Simulation summary

| Compound | Space group | System | Functional | Remark | Calculated least direct gap [eV] | observed |
|---|---|---|---|---|---|---|
| NiTa2S5 | Cmcm, no. 63 | - | HSE06, corrected for spin-orbit coupling | - | 0.56 | optical gap 0.27 eV (for direct transitions, at an unstated temperature, by infrared spectroscopy, on a single crystal) |
| RbSc(SeO3)2 | P63mc | on the r2SCAN structure | mTASK | - | 5.76 | optical gap 4.9 eV (298 K, UV-vis diffuse reflectance) |
| rock-salt CrN | Fm-3m | on the r2SCAN structure | r2SCAN0 | - | 2.95 | - |
| KB3O5 | P21/c, no. 14 | - | optB86b-vdW | - | 5.30 | - |
| HgF | I4/mmm, no. 139 | - | HSEsol | - | 3.84 | - |
| LuLa3Se6 | Pnnm, no. 58 | on the r2SCAN+rVV10 structure | LC-ωPBE | - | 5.37 | band gap 1.26 eV (powder, diffuse reflectance) |
| calciotantite (Ta4CaO11) | - | - | optB88-vdW | - | 3.67 | band gap 4.5 eV (optical transmission) |
| Li3N | P6/mmm, no. 191 | - | PBE+D3 | - | 1.47 | - |
| InKSe2 | C2/c, no. 15 | - | r2SCAN+D4 | - | 2.09 | InKSe2 (C2/c): band gap 2.71 eV (film, UV/visible spectroscopy) |
| wolframite-type WMgO4 | - | on the r2SCAN structure | r2SCANh | - | 4.70 | band gap 4.95 eV (77 K, excitation threshold of thermally stimulated luminescence) |
| TlSe-type InTlSe2 | - | on the r2SCAN+rVV10 structure | r2SCANh | - | 1.36 | smallest direct gap 1.36 eV (TlSe type, single crystal, forbidden direct transition, extrapolated to zero pressure, optical absorption) |
| rock-salt LaN | - | - | r2SCAN+D4 | - | 0.16 | - |
| calcite-type VBO3 | - | - | r2SCAN+U | - | 1.21 | - |
| Ba4B11O20F | Cmc21, no. 36 | on the r2SCAN structure | r2SCANh | - | 6.44 | - |
| α-Cs3Sb2Cl9 | P321 | - | LAK | - | 2.86 | Cs3Sb2Cl9 (orthorhombic beta phase, Pnma): optical gap 2.86 eV (UV-vis absorption) |
| CsYHgSe3 | Cmcm | - | r2SCAN+D4 | - | 1.87 | band gap 2.54 eV (single crystal, (001) face, single-crystal optical absorption) |
| Pb7O4(BO3)Br3 | C2/c | - | HSE06, corrected for spin-orbit coupling | - | 2.84 | - |
| Ca2InNbO6 | P21/c | - | r2SCANh | - | 5.16 | - |
| ZrCl4 | P2/c, no. 13 | - | r2SCAN0 | - | 6.07 | - |
| Rb2CuVS4 | Fddd | - | optB88-vdW | - | 1.51 | - |
| α-CsCl | Pm-3m | on the r2SCAN+rVV10 structure | G0W0 from r2SCAN | - | 8.40 | band gap 8.3 eV (CsCl type, mostly low-temperature values) |
| B2 AuCs | - | on the r2SCAN structure | B3LYP | - | 2.45 | - |
| Al6BeO10 | P21/c, no. 14 | - | PBE0 | - | 8.22 | - |
| natrotantite (Ta4Na2O11) | - | - | GGA-PBEsol | - | 3.65 | smallest direct gap 4.5 eV (powder, UV-vis diffuse reflectance) |
| Cs2In2(Te4O10)(TeO3)2 | P-1 | - | r2SCAN+rVV10 | - | 3.56 | - |
| AlSmO3 | Pnma, no. 62 | - | r2SCANh | 4f levels left out | 6.04 | - |
| coulsonite (V2FeO4) | - | - | r2SCANh | - | 1.32 | - |
| rock-salt RbBr | Fm-3m | on the r2SCAN+rVV10 structure | DD-r2SCANH with spin-orbit coupling | - | 7.38 | band gap 7.4 eV (rocksalt) |
| As2O5 | P212121, no. 19 | - | optB88-vdW | - | 1.71 | - |
| olivine-type ZnTm2S4 | - | - | vdW-DF2 | 4f levels left out | 2.43 | band gap 3.6 eV (olivine type) |
| BaTiSi3O9 | P-6c2 | - | r2SCAN0 | - | 6.28 | - |
| In2HgS4 | Fd-3m, no. 227 | - | HSEsol | - | 1.81 | smallest direct gap 1.75 eV (optical reflection) |